compound & symmetry & system & theory & theoretical minimum vertical band gap [eV] & experiment \\
\hline
orthorhombic Ti3GeO8 & Cmmm, no. 65 & +2.4% biaxial strain in the (010) plane, other dimensions held & GFN1-xTB (tight binding) & 1.775 & - \\
GaAlO3 & Cm & +0.75% biaxial strain in the (001) plane & DFT-PBEsol & 3.156 & GaAlO3 (alloy, R-3c): band gap = 6.45 eV (film, XPS energy-loss onset) \\
alpha-WO3 & P4/ncc, no. 130 & - & HSE06@PBE & 2.387 & WO3 (P21/c): smallest direct gap = 3.5 eV (direct optical gap, photoelectrochemical) \\
InAlN2 & P3m1 & - & revTPSS & 0.745 & Al0.5In0.5N (alloy, wurtzite, P63mc): optical gap = 2.56 eV (film, sputtered on sapphire, degenerate n-type 10^20-10^21 cm-3, Burstein-Moss shifted) \\